Simulation summary

GGA-PBEsol predicts that tetragonal ClGdS (P4/nmm) has an atomic volume of 20.7 A^3/atom.

PET-OMat-S (machine-learned potential) predicts that TiNb2Si2 (P4/mbm) (-2.25% biaxial strain in the (001) plane) has an atomic volume of 15.3 A^3/atom.

rMS-RPBEl gives Ir4In3Sn3 (P2/m) an atomic volume of 19.4 A^3/atom.

GGA-PBEsol predicts that YCo5 (P6/mmm) (-1% uniaxial strain along [11-20]) has an atomic volume of 13.1 A^3/atom. Experimentally, unstrained YCo5 (P6/mmm) has a volume of 13.88 Å³/atom (diffraction).